DFT results

Within PBEsol, Ba3B2As4 in P212121 (-2% biaxial strain in the (010) plane) is found to have a mean atomic volume of 29 Å^3/atom.

Within PET-OMAD-S (machine-learned potential), hexagonal Ti2PBr in P-6m2, #187 is found to have a mean atomic volume of 16 Å^3/atom.

Within PET-OMat-S+D3(BJ) (machine-learned potential), rhombohedral MgSiN2 (magnesium silicon nitride) in R-3m, #166 is found to have a mean atomic volume of 8 Å^3/atom.

tetragonal CdCu2 in I4/mmm, #139 was studied in vdW-DF-C09, where its mean atomic volume equals 14 Å^3/atom.

orthorhombic Cd2ZnS2Se in Imm2, #44 was studied in Stillinger-Weber (force field), where its mean atomic volume equals 24 Å^3/atom.

tetragonal TiSnO4 in I-4m2, #119 was studied in PBEsol, where its mean atomic volume equals 13 Å^3/atom.

GaAlPAs in R3m (+1% biaxial strain in the (11-20) plane) was studied in LDA, where its mean atomic volume equals 21 Å^3/atom.

Within r²SCAN+rVV10, trigonal Cd2SeTe in P3m1, #156 is found to have a mean atomic volume of 31 Å^3/atom.

Within PBE, Ni9B2Si4 in I-42m is found to have a mean atomic volume of 10 Å^3/atom.

Within LDA, CoNi3 in R-3m (+1.5% biaxial strain in the (0001) plane) is found to have a mean atomic volume of 10 Å^3/atom.

trigonal HfSnS2Se2 in P3m1, #156 (+3% biaxial strain in the (0001) plane) was studied in r²SCAN+rVV10, where its mean atomic volume equals 25 Å^3/atom.

Within LDA, Ga3P2As in I-4m2 is found to have a mean atomic volume of 20 Å^3/atom.

In experiments on unstrained AlNi (Pm-3m), the volume is 11.96 Å³/atom (diffraction). Within EAM (force field), AlNi in R-3m (+1.5% biaxial strain in the (0001) plane) is found to have a mean atomic volume of 12 Å^3/atom.

Within LDA, hexagonal ReTe2 (rhenium ditelluride) in P63/mmc, #194 is found to have a mean atomic volume of 24 Å^3/atom.

cubic Mg3CTe in Pm-3m, #221 (+0.8% biaxial strain in the (001) plane) was studied in PBEsol, where its mean atomic volume equals 18 Å^3/atom.

orthorhombic CdZn3O4 in Amm2, #38 was studied in MACE-MPA-0 (machine-learned potential), where its mean atomic volume equals 14 Å^3/atom.

tetragonal Ga4AlSb5 in I-4, #82 was studied in PBE+D3, where its mean atomic volume equals 30 Å^3/atom.

trigonal GdYO3 in P3m1, #156 was studied in PBEsol, where its mean atomic volume equals 14 Å^3/atom.

trigonal SnSi3 in P-3m1, #164 was studied in PBE, where its mean atomic volume equals 24 Å^3/atom.

In experiments on IrSn2 (Fm-3m), the volume is 21.22 Å³/atom (diffraction). cubic IrSn2 in Fm-3m, #225 was studied in PET-OMat-S (machine-learned potential), where its mean atomic volume equals 22 Å^3/atom.

tetragonal CaHfAg2Sn4 in P4/mmm, #123 (-0.5% uniaxial strain along [110]) was studied in PBEsol, where its mean atomic volume equals 22 Å^3/atom.

Within SevenNet-l3i5 (machine-learned potential), tetragonal Ti2Ga2SnGe in P4mm, #99 (+0.5% uniaxial strain along [110]) is found to have a mean atomic volume of 18 Å^3/atom.

Within PET-OMat-S (machine-learned potential), orthorhombic Si4C3Ge in Amm2, #38 is found to have a mean atomic volume of 13 Å^3/atom.

trigonal InAl2P3 in P3m1, #156 (at 8 GPa) was studied in PBE, where its mean atomic volume equals 21 Å^3/atom.

tetragonal LuFeBC in P4mm, #99 was studied in PBEsol, where its mean atomic volume equals 11 Å^3/atom.

cubic YTi4Cu3O12 in Im-3, #204 (+0.8% uniaxial strain along [111]) was studied in CHGNet 0.3.0 (machine-learned potential), where its mean atomic volume equals 10 Å^3/atom.

CdTeO4 in F-43m (at 1.5 GPa) was studied in PBEsol, where its mean atomic volume equals 30 Å^3/atom.

orthorhombic PbSnOBr2 in Immm, #71 was studied in PBEsol, where its mean atomic volume equals 25 Å^3/atom.

Within PBEsol, tetragonal SbGaP2 in P-4m2, #115 is found to have a mean atomic volume of 25 Å^3/atom.

Within MACE-MPA-0+D3(BJ) (machine-learned potential), monoclinic GeSi5N8 in Pm, #6 (+0.75% biaxial strain in the (001) plane) is found to have a mean atomic volume of 11 Å^3/atom.

Within Stillinger-Weber (force field), trigonal Cd3S2Te in P3m1, #156 is found to have a mean atomic volume of 28 Å^3/atom.

rhombohedral Y2CN in R-3m, #166 was studied in RPBE, where its mean atomic volume equals 16 Å^3/atom.